Simulation summary

NbOBr2 in C2 was studied in vdW-DF3-opt2, where its net spin moment equals 0.00 Bohr magnetons per atom.
Br3 Tl1 Zn1 in Pm-3m was studied in HSE06, where its computed electronic band gap equals 1.56 eV.
Pt2 Sn1 Y1 in P63/mmc was studied in r2SCAN, where its density equals 12.30 g cm⁻³, its signed distance to the hull of all other phases (positive above) equals -30 meV per atom, its atomization energy per atom equals 5.75 eV atom⁻¹ and its electronic DOS g(EF) equals 0.44 per eV per atom.
Within r2SCAN, sodium bismuthate in Fd-3m is found to have a net spin moment of 0.00 Bohr magnetons per atom.
Within r2SCAN, Be1 Co2 Ti1 in Fm-3m is found to have a computed electronic band gap of 0.00 eV.
Within r2SCAN, Cs4BS2I3 in P-62m is found to have a ΔEf of -1.46 eV atom⁻¹.
Cu3 O12 Ra4 Te1 in R-3m was studied in r2SCAN, where its average volume per atom equals 14.2 Å³/atom.
As2 Ba1 Mg2 in I4/mmm was studied in HSE06, where its computed lowest direct bandgap equals 1.76 eV.
Within PBE, Au2 Cr3 O12 Zn2 in C2 is found to have a net spin moment of 0.00 Bohr magnetons per atom.
Within r2SCAN, GeSi3O8 in P-4 is found to have a density of 2.63 g cm⁻³, a signed distance to the hull of all other phases (positive above) of 32 meV per atom and an atomization energy per atom of 6.07 eV atom⁻¹.
Within HSEsol, Cs4Be2TeS3 in Pmc21 is found to have a net spin moment of 0.00 Bohr magnetons per atom.
Within HSE06, Li2 Sn1 Sr1 Te4 in I-42m is found to have a computed lowest direct bandgap of 1.15 eV.
Within r2SCAN, CdCoO3 in Pnma is found to have an average volume per atom of 9.9 Å³/atom.
Within r2SCAN, Lu2 O13 Zr5 in P1 is found to have a ΔEf of -3.74 eV atom⁻¹.
Be1 C4 Sr1 in R32 was studied in HSE06, where its computed electronic band gap equals 4.52 eV.
Within r²SCAN+rVV10, ilmenite lithium niobate is found to have a ΔEf of -2.80 eV atom⁻¹. In experiments on LiNbO3 (rhombohedral, R3c), the formation enthalpy is -1342 kJ/mol (powder, 298 K, oxide melt solution calorimetry with thermochemical cycle).
Within r²SCAN with spin-orbit coupling, Al1 Si1 Te3 in R-3 is found to have a VB-edge spin splitting Δv from r2SCAN of 0.000 meV, a Rashba parameter at the VBM (r2SCAN) of 0.00 eV Å, a CBM spin splitting (r2SCAN) of 0.000 meV, a Rashba parameter at the conduction band minimum (r2SCAN) of 0.00 eV Å and a valley splitting Δv of the valence band edge at the r²SCAN level of 0.000 meV.
Within HSE06, Li1 O8 V4 in P1 is found to have a computed electronic band gap of 1.63 eV.
Within r2SCAN, Os1 Zn5 in P63/mmc is found to have a density of 10.21 g cm⁻³, an atomization energy per atom of 2.49 eV atom⁻¹ and an electronic DOS g(EF) of 0.45 per eV per atom.
HfCl in R-3m was studied in PBE, where its density equals 7.13 g cm⁻³, its signed distance to the hull of all other phases (positive above) equals -106 meV per atom, its atomization energy per atom equals 5.20 eV atom⁻¹ and its electronic DOS g(EF) equals 0.20 per eV per atom.
Within PBE, Be2 Cu7 Si7 Y4 in Pmm2 is found to have an average volume per atom of 15.5 Å³/atom.
Ba3CeS7 in Imm2 was studied in r²SCAN+rVV10, where its ΔEf equals -1.97 eV atom⁻¹.
Within PBE, Ga2 Mo1 Os4 Ta1 in P4/mmm is found to have a net spin moment of 0.00 Bohr magnetons per atom.
Within PBE, Fe2 Lu1 Si2 in I4/mmm is found to have an incompressibility of 151 GPa.
Within PBE, cubic europium(II) fluoride is found to have a maximum atomic magnetic moment μ_max of 6.75 Bohr magnetons, a μ0M of 1.61 T, an unsigned degree of spin polarisation at EF of 96 % and a min(E_non-FM) − EFM of 0.9 meV per magnetic atom.
I1 Ir1 Se1 in P42/mmc was studied in r²SCAN+D4, where its net spin moment equals 0.00 Bohr magnetons per atom.
Within r2SCAN, Na2TlSb in Fm-3m is found to have a ΔEf of -0.42 eV atom⁻¹.
Within r2SCAN, Fe3 N1 Na2 O4 in P21 is found to have a computed electronic band gap of 1.80 eV.
Within r2SCAN, Ni1 Ta1 Zr1 in Pnma is found to have an average volume per atom of 17.4 Å³/atom.
Cr1 Fe1 Sc1 Si2 in Pbcm was studied in r2SCAN, where its density equals 5.11 g cm⁻³, its signed distance to the hull of all other phases (positive above) equals 7 meV per atom and its atomization energy per atom equals 4.81 eV atom⁻¹.
Within r2SCAN, B1 Pb1 Rh3 in Pm-3m is found to have a net spin moment of 0.00 Bohr magnetons per atom.
Within HSE06, Sr3Zr2O7 in Cmc21 is found to have a computed lowest direct bandgap of 5.37 eV.